- Mg3ZnSe4 (P3m1): PBE hole effective mass (harmonic mean over directions) 0.430 m0
- BiBa2SbO6 (No. 148): PBE ΔH_f -2.01 eV per atom
- AuRhRb4C4 (No. 164): MACE-MPA-0 (machine-learned potential) average volume per atom 26.7 Å3/atom
- Sn2SSe3 (P-3m1), P-3m1 order with 25% unlike pairs: PBE+D3(BJ) total energy with respect to the P3m1-ordered phase 0.231 meV atom⁻¹
- C (No. 63): LDA average volume per atom 6.0 Å3/atom; vs experiment: C (Fd-3m): volume = 5.67 Å³/atom (313 K, diffraction)
- rutile TiO2 (P42/mnm): rigid-ion Morse (force field) K_0 227 GPa; vs experiment: bulk modulus = 210 GPa (rutile, 298 K)
- cubic BaTiO3 (Pm-3m): r2SCAN (remark: doubtful: it includes the strain energy of another functional's geometry) E − E(R3m) 2.38 meV atom⁻¹
- NbBiPb2O6 (No. 38), ε_biax = -3% in the (010) plane: HSE06@PBE theoretical bandgap 2.79 eV